formula	symmetry	system	measured	theory	remark	formation energy from the elements [eV per atom]
CeTi2O6	P-31m	-	CeTi2O6 (C2/m): formation enthalpy = -2949 kJ/mol (298 K, oxide melt drop solution calorimetry)	HSE06	-	-3.34
MgYAg	P-62m	-	-	BEEF-vdW	-	-0.26
Mg6AuBi2	P-62m	-	-	r2SCAN+SOC	doubtful: it includes the strain energy of another functional's geometry	-0.36
VSnS4	C2/m	nanosheet, 1 monolayer	-	LDA	doubtful: it includes the strain energy of another functional's geometry	-0.59
SnSO5	C2/c	-	-	PBEsol	-	-1.50
GeSi3C3Sn	Amm2	-	-	PET-OMat-S (machine-learned potential)	-	0.25
GdPd2SiGe	Cmcm	-	-	r²SCAN	-	-0.89
Nb5Pd4As4	I4/m	-	-	HSE06	doubtful: it includes the strain energy of another functional's geometry	-0.71
Ta2Nb7	C2/m	-	-	HSE06	doubtful: it includes the strain energy of another functional's geometry	0.00
La2Zn2In	P4/mbm	-	-	PET-OMAD-S (machine-learned potential)	-	-0.43
SrPS4	P-1	-	-	r²SCAN	-	-1.08
La2GeS5	Pbam	-	-	r²SCAN	-	-1.68
Cs3RbPd2Se4	Cm	-	-	vdW-DF-cx	doubtful: it includes the strain energy of another functional's geometry	-0.92
In3BP4	Pmm2	-	-	HSE06	-	-0.14
Y3Sc5C2N2S4	Cm	-	-	r²SCAN	-	-1.86
NbW2Mo2S10	Cm	nanosheet, 1 monolayer	-	HSE06+D3(BJ)	doubtful: it includes the strain energy of another functional's geometry	-0.93